hybrid DFT (HSE06) run on BaMgF4 [#63], [010] axis strained uniaxially by +1% finished: theoretical smallest direct gap = 9.204 eV, energy relative to the unstrained cell = 0.199 meV/atom, uniaxial stress, positive in tension = 0.619 GPa; vs experimental value: unstrained BaMgF4 (Cmc21): optical gap 9.5 eV (absorption onset from transmission and excitation spectra)
DD-RSH-CAM run on alpha-N [#205], -3.6% [110] uniaxial strain, lateral dimensions fixed finished: theoretical smallest direct gap = 14.90 eV; vs experimental value: N2 (Pa-3): optical gap 8.5 eV (film, 6 K, VUV absorption)
DFT (LDA) run on CdPbMg2O4 [Pmm2] finished: theoretical smallest direct gap = 1.535 eV
RS-DDH run on C17H22O5S [#1], P = 1.5 GPa finished: theoretical smallest direct gap = 5.938 eV
hybrid DFT (HSE06) run on InGa2BSb4 [P-4m2] finished: theoretical smallest direct gap = 0.258 eV
hybrid DFT (HSE06) run on orthorhombic inverse perovskite Sr3SiO, +2.25% shear, axes [010] and [001] finished: theoretical smallest direct gap = 0.840 eV; vs experimental value: Sr3SiO (Pnma): optical gap 0.84 eV (from a Tauc plot for a direct gap, at room temperature, by diffuse reflectance, on a pressed powder)
hybrid DFT (HSE06) run on ZrSnSSe3, atomically thin sheet, uniaxial strain ε_yy = +2%, y in-plane and ⊥ shortest lattice vector finished: theoretical smallest direct gap = 1.403 eV
ωB97X run on Cs5AuO2Te [P4/mmm] finished: theoretical smallest direct gap = 6.254 eV, median energy of the optical transitions = 11.92 eV
hybrid DFT (HSE06) run on Rb4CsI5 [#71] finished: theoretical smallest direct gap = 4.923 eV
hybrid DFT (HSE06) run on Al4SnSiSe2 [I-4] finished: theoretical smallest direct gap = 1.763 eV, hole mass (harmonic mean over directions) = 0.481 m_e
hybrid DFT (HSE06) run on LaScAg2Cd2P4 [#156] finished: theoretical smallest direct gap = 1.433 eV
hybrid DFT (HSE06) run on La3NbO7 [#62] finished: theoretical smallest direct gap = 4.484 eV, hole mass (harmonic mean over directions) = 2.396 m_e
hybrid DFT (HSE06) run on CdHgSeTe [#25], biaxial ε_∥ = +2%, (010) plane finished: theoretical smallest direct gap = 0.314 eV
GW (G₀W₀@r2SCAN) run on Mg3CdBeSeTe4 [Cm] finished: theoretical smallest direct gap = 2.728 eV
DFT (PBEsol) run on KLuO2 [#194], P = 10 GPa finished: theoretical smallest direct gap = 3.975 eV
DFT (LDA) run on C18H12P4 [#2], P = 2 GPa finished: theoretical smallest direct gap = 0.581 eV
hybrid DFT (HSE06) run on Ca2ZnO3 [#164] finished: theoretical smallest direct gap = 4.836 eV, hole mass (harmonic mean over directions) = 0.911 m_e
HSEsol run on Cs4RbAuO2Se [#123] finished: theoretical smallest direct gap = 2.321 eV
hybrid DFT (HSE06) run on Pb3ZnSeTe3 [#156] finished: theoretical smallest direct gap = 1.652 eV, median energy of the optical transitions = 4.223 eV
hybrid DFT (HSE06) run on CdSn4Se5 [#87] finished: theoretical smallest direct gap = 0.379 eV
r2SCAN0 run on MgGa2SnO6 [R3] finished: theoretical smallest direct gap = 5.624 eV, median energy of the optical transitions = 12.88 eV
r2SCAN0 run on In2GaP3 [#115] finished: theoretical smallest direct gap = 2.509 eV
hybrid DFT (HSE06) run on Ba2YAgO4 [#123] finished: theoretical smallest direct gap = 3.305 eV
PBE0 run on Pb2CdSnS4 [#99], biaxial ε_∥ = +0.5%, (001) plane finished: theoretical smallest direct gap = 1.072 eV
DD-r2SCANH run on LiBaBiICl5 [#1] finished: theoretical smallest direct gap = 5.449 eV
HSE06+D3 run on C5H13Cl3N2Mg [#4] finished: theoretical smallest direct gap = 7.069 eV, hole mass (harmonic mean over directions) = 5.462 m_e
DD-RSH-CAM run on Cl [#14] finished: theoretical smallest direct gap = 5.172 eV
hybrid DFT (HSE06) run on alpha-cristobalite GeO2 finished: theoretical smallest direct gap = 5.552 eV, hole mass (harmonic mean over directions) = 2.825 m_e; vs experimental value: GeO2 (rutile, P42/mnm): band gap 4.6 eV
GW (G₀W₀@r2SCAN) run on RuO4 [#15], biaxial ε_∥ = -1%, (001) plane finished: theoretical smallest direct gap = 4.882 eV
hybrid DFT (HSE06) run on Li2ZnGeTe4 [#121] finished: theoretical smallest direct gap = 1.377 eV, hole mass (harmonic mean over directions) = 0.372 m_e
PBE0-1/3 run on SiSe2 [#14] finished: theoretical smallest direct gap = 4.536 eV
B1WC run on CuGaBr4 [#82] finished: theoretical smallest direct gap = 3.332 eV